Simulation summary

formula  symmetry  measured  theory  remark  energy of formation [eV/atom]
Pt2Ag3Au3  Fmmm, orthorhombic  -  LDA  -  0.0
VW2C2  Immm, orthorhombic  -  HSE06  -  -0.2
TiCo2Al3  P4/mmm  -  vdW-DF-cx  -  -0.5
Li3TaS3Te  R3m, rhombohedral  -  LAK  doubtful: it includes the strain energy of another functional's geometry  -1.3
NbTaV  Imma  -  HSE06  -  0.0
K2HfBrI5  I4mm  -  PBEsol  -  -1.4
ordered Ac2NOBr0.5Cl0.5  C222, orthorhombic  -  r2SCAN  -  -2.6
Au5Ag  P-62m, hexagonal  -  r²SCAN+SOC  -  0.0
Sr3BiBr3  Pm-3m  -  HSE06  -  -1.9
In2BiTe  R-3m, rhombohedral  -  OFR2  -  -0.2
Ti2MoVN4  P3m1, trigonal  -  HSE06  doubtful  -1.2
Hf4Nb4AlIn  Cmmm  -  HSE06  -  -0.2
ordered Ga0.4Al0.2In0.4Sb  R3m, rhombohedral  -  HSE06  -  -0.2
RbTlO2  R3m  -  r²SCAN+rVV10  doubtful: it includes the strain energy of another functional's geometry  -1.2
Ti2N  P63/mmc  Ti2N (P42/mnm): formation enthalpy = -397.4 kJ/mol (handbook value quoted as experimental)  SevenNet-0 (machine-learned potential)  -  -1.1
Hf3MoC4  Pmmm, orthorhombic  -  r²SCAN-L  doubtful: it includes the strain energy of another functional's geometry  -0.8
CoAs2O6  P-31m, trigonal  -  HSE06  not the ground state  -1.4
W2Al2S5O3  Imm2, orthorhombic  -  AM05  -  -1.2
TaNb2C3  P-62c, hexagonal  -  PBEsol  -  -0.1
LaPtAsF  P4/nmm  -  PBEsol  -  -2.0
InGaBi2  P3m1  -  r2SCAN  -  0.0
Hg6SeTe5  P-4m2  -  PET-OMat-S (machine-learned potential)  -  -0.2
ordered BeSi0.5Ge0.5P1.5Sb0.5  P1, triclinic  -  PBEsol  -  -0.2
Zn2ScGa3O8  R-3m  -  MACE-MPA-0 (machine-learned potential)  -  -2.2